First-principles data

According to MACE-MPA-0 (machine-learned potential), Cr₂MoVN₄ (No. 187) has a volume of 8.9 Å³ per atom.
According to PBEsol, AgCuCdSiTe₄ (No. 82) (-0.8% equibiaxial strain in (001)) has an energy relative to the unstrained structure of 0.764 meV/atom and an average in-plane normal stress (+ tensile, − compressive) of -0.432 GPa.
At the LDA level, Mn₅Ru (No. 38) shows a volume of 10.6 Å³ per atom.
At the RPA@r2SCAN level, V₃PdN (No. 221) (remark: doubtful: it includes the strain energy of another functional's geometry) shows a ΔEf of -0.66 eV/atom.
According to PBEsol, LiBiO₃ (lithium bismuthate) (No. 161) has a bulk modulus of 97 GPa.
At the AM05 level, TiAg (No. 74) (remark: doubtful: it includes the strain energy of another functional's geometry) shows a ΔEf of 0.15 eV/atom. When TiAg (P4/nmm) is measured, the formation enthalpy is -3.199 kJ/mol (powder, direct synthesis calorimetry).
At the GW (G₀W₀@HSE06) level, Ag2O3 (Fdd2) shows a calculated band gap of 1.88 eV.
According to PET-OMat-S (machine-learned potential), Ga3In3P2Sb4 (Cm) (-3% biaxial strain in the (001) plane) has a volume of 28.5 Å³ per atom.
At the r2SCAN-L level, NbRhCoCu (No. 216) shows a volume of 13.5 Å³ per atom.
According to PBEsol, In₅AsAlP₇ (No. 160) (-1% equibiaxial strain in (0001)) has a volume of 23.8 Å³ per atom.
At the MS2 level, Al3GaO4 (C2) (+2% biaxial strain in the (001) plane, other dimensions held) (remark: doubtful) shows a me* of 0.93 m_0.
At the r2SCAN+rVV10 level, Ge₆SnSe₈ (No. 148) (shear strain of +1.2% between the [11̄00] and [0001] directions) shows a me* of 0.68 m_0.
According to rev-vdW-DF2, V₃S₂Te₄ (No. 156) has a volumetric mass density of 5.955 g/cm^3, a nearest-neighbor distance averaged over all atoms of 2.589 angstrom, a lattice parameter a of 3.417 angstrom, a c lattice constant of 20.06 angstrom and a mean V-site bond distance (CN = 6) of 2.591 angstrom.
At the r2SCAN level, CaMnO₂ (No. 59) (2 GPa) shows a volumetric mass density of 4.361 g/cm^3, a nearest-neighbor distance averaged over all atoms of 2.234 angstrom and a mean Mn-site bond distance (CN = 2) of 2.188 angstrom.
At the mBJ level, CaTl2MoWO8 (R3m) shows a me* of 2.05 m_0.
At the rev-vdW-DF2 level, Ta₂NbWSe₈ (No. 25) shows a density of electronic states g(E) within roughly 0.4 eV on either side of the Fermi level of 0.608 states/eV per atom.
According to rev-vdW-DF2, CrAs₂Se₆ (No. 146) ((0001)-plane biaxial strain: +2.4%, cell clamped out of plane) has a nearest-neighbor distance averaged over all atoms of 2.430 angstrom, a shortest As–neighbor distance in the first coordination shell of 2.414 angstrom and a longest As–neighbour distance in the first coordination sphere of 2.433 angstrom.
At the TASK level, 3R-molybdenum(IV) sulfide shows a calculated lowest direct bandgap of 2.017 eV.
According to MACE-MPA-0 (machine-learned potential), Ca₂IrBiO₆ (No. 148) has a volume of 13.9 Å³ per atom.
According to GFN1-xTB (tight binding), Pb₃CdTe₄ (No. 166) (-2.4% equibiaxial strain in (0001)) has a volume of 29.3 Å³ per atom.
According to HISS, Hf₃ZrRu₄ (No. 12) (remark: doubtful: it includes the strain energy of another functional's geometry) has a ΔE relative to the Pmmm configuration of -0.052 meV/atom.
According to MACE-MPA-0 (machine-learned potential), Mn2Pd3Ni5 (P4/mmm) has an elastic stiffness c44 of 108.6 GPa, a VRH Poisson's ratio of 0.364, a polycrystalline P-wave velocity of 4.713 km s⁻¹, a polycrystalline transverse sound velocity of 2.181 km s⁻¹ and a Debye temperature from elastic wave velocities of 311.9 K.
At the HSE12s level, CdHg2S2Se (R3m) (-2.25% biaxial strain in the (0001) plane) shows a calculated band gap of 0.72 eV.
According to PBEsol, LaMgBi₂ (No. 139) has a bulk modulus of 47 GPa.
According to r2SCAN, NbNi₃ (No. 194) has a volume of 12.0 Å³ per atom. As measured, NbNi3 (Pmmn) has a volume of 12.44 Å³/atom (diffraction).
According to LDA, MgAgCl3 (P-31m) (remark: doubtful: it includes the strain energy of another functional's geometry) has a relative energy E_rel (reference: R3̄ structure) of -2.04 meV/atom.
At the PBEsol level, NaAgC₂N₂ (No. 166) shows an elastic stiffness c13 of 20.44 GPa, an elastic stiffness c33 of 131.5 GPa, an elastic stiffness c44 of 0.78 GPa, a median optical excitation energy of 7.116 eV and a VRH Poisson's ratio of 0.384.
According to r2SCAN, AuSn (P4/mmm) has an elastic stiffness c44 of 1.04 GPa.
At the rVV10 level, C₂H₈MgN₂O₄Te₂ (No. 14) (8 GPa) shows a volume of 10.8 Å³ per atom.
At the OFR2 level, MnSi (Pm-3m) shows a density of electronic states g(E) within roughly 0.2 eV on either side of the Fermi level of 0.978 states/eV per atom and an average Fermi velocity of 3.900 10⁵ m/s.
According to rev-vdW-DF2, WS₂ (tungsten(IV) sulfide) (No. 187) (4.5 GPa) has a volume of 18.2 Å³ per atom. Experimentally, WS2 (R3m) at ambient pressure has a volume of 17.74 Å³/atom (diffraction).
According to vdW-DF-cx, IrPd2AgO6 (R3) (remark: doubtful: it includes the strain energy of another functional's geometry) has a ΔEf of -0.60 eV/atom.